First-principles data

SCAN gives Ba4Te3S [Pm-3m] a ΔHf of -2.08 eV/atom.
r2SCAN+D3(BJ) predicts that C5H10N10O2 [P-1] (remark: doubtful: the cell isn't fully relaxed) has an orientationally averaged effective hole mass (harmonic average) of 4.386 m0.
LDA (VWN) gives Sb₃Te₄ [R3̄m, No. 166] a DOS within ~0.2 eV of EF of 0.517 states/eV per atom.
MACE-MPA-0 (machine-learned potential) gives TiCo₄Ni [F4̄3m, No. 216] a ΔHf of -0.11 eV/atom.
HSE06 predicts that Mn₃SeO₈ [P2, No. 3] (remark: not the ground state) has a magnetic moment of 0.75 μ_B/atom.
PBEsol gives TiNi₆Ge [P4/mmm, No. 123] an average volume per atom of 11.1 Å³ per atom.
HSE06 predicts that FePt₃Zn₂ [P4/mmm, No. 123] (remark: without LO-TO splitting) has a maximum zone-center phonon frequency (no LO-TO splitting) of 227 cm-1.
PBEsol+D3(BJ) gives Ba₅Sb₂OS [P4/mmm, No. 123] an electron effective mass of 0.16 m0.
HSE06 gives TiWCo₄Ag₂ [P4̄m2, No. 115] a DOS within ~0.2 eV of EF of 0.245 states/eV per atom.
rev-vdW-DF2 gives rhombohedral graphite (carbon) an average volume per atom of 8.8 Å³ per atom. In the lab, it shows a volume of 8.74 Å³/atom (diffraction).
LDA predicts that MgZnIn [C2/m, No. 12] has a calculated E_gap of 0.00 eV.
PBEsol predicts that Co₂In₃ [P3̄m1, No. 164] has a min. optical phonon freq. at Γ (imag. as negative) of 115.2 cm-1.
PET-OMAD-S (machine-learned potential) predicts that Ca₂GaTe₄ [P2₁/m, No. 11] has a min. optical phonon freq. at Γ (imag. as negative) of 20.52 cm-1.
HSE06+D3(BJ) predicts that XeBr₄ [I4/m, No. 87] (at a pressure of 4 GPa) has a calculated lowest direct band-gap energy E_dir of 1.587 eV.
TM predicts that HgTa₂O₆ [P4₂/mnm, No. 136] ((001) in-plane biaxial strain of +1.5%) has an average volume per atom of 13.1 Å³ per atom.
SevenNet-0 (machine-learned potential) predicts that Zr2NiSi3 [P63/mmc] (remark: without LO-TO splitting) has a maximum zone-center phonon frequency (no LO-TO splitting) of 353 cm-1.